Calculated properties

crystal & symmetry & theory & result & experiment \\
\hline
CaH4P2O8 & P-1 & HSE06 & calculated min. direct gap 7.91 eV & - \\
SnAu2HgTeS3 & Cm, monoclinic & HSE06 & calculated min. direct gap 0.71 eV & - \\
Ba3Ge2B6O16 & P-1, triclinic & HSE06 & calculated min. direct gap 6.36 eV; calculated SOC-corrected band gap 6.24 eV & - \\
alpha-quartz silicon dioxide & - & HSE06 & calculated min. direct gap 8.08 eV & SiO2 (P42/mnm): optical gap = 8.75 eV (single crystal, 290 K, optical absorption threshold) \\
cubic cadmium peroxide & - & HSEsol & calculated min. direct gap 3.08 eV; calculated SOC-corrected band gap 3.04 eV; mass per unit volume 6.60 g/cm³; formation energy with respect to competing phases 163 meV per atom & - \\
Ta2Ra2O7 & Cmcm, orthorhombic & r2SCANh & calculated min. direct gap 4.29 eV; calculated SOC-corrected band gap 4.15 eV; mass per unit volume 9.25 g/cm³; formation energy with respect to competing phases 32 meV per atom & - \\
FeSi-type osmium monosilicide & P213, cubic & HSE06 & calculated min. direct gap 1.20 eV; mass per unit volume 13.62 g/cm³; formation energy with respect to competing phases -42 meV per atom & band gap = 0.34 eV (cubic), density = 13.704 g/cm³ (X-ray) \\
lutetium digermanate (Lu2Ge2O7) & C2/m, monoclinic & r2SCAN & calculated min. direct gap 4.50 eV & - \\
lithium rubidium molybdate (RbLiMoO4) & Cc, monoclinic & HSE06 & calculated min. direct gap 6.16 eV & - \\
Be4Te3Se & P-43m, cubic & HSE06 & calculated min. direct gap 2.68 eV & - \\
Ba4BiAsO & I4mm & HSE06 & calculated min. direct gap 1.12 eV & - \\
ZnMg3Te4 & P-43m, cubic & HSE06 & calculated min. direct gap 2.77 eV & - \\
YScB2O6 & R-3, rhombohedral & HSE06 & calculated min. direct gap 6.65 eV; calculated SOC-corrected band gap 6.65 eV & - \\
BaSb2B2O7 & R32, rhombohedral & HSE06 & calculated min. direct gap 4.15 eV & - \\
Sr3GeN3 & R-3 & HSE06 & calculated min. direct gap 1.19 eV; calculated SOC-corrected band gap 0.81 eV; mass per unit volume 4.75 g/cm³; formation energy with respect to competing phases -6 meV per atom & - \\
Ba2LuCuO4 & P4/mmm & HSE06 & calculated min. direct gap 3.38 eV; calculated SOC-corrected band gap 3.12 eV & - \\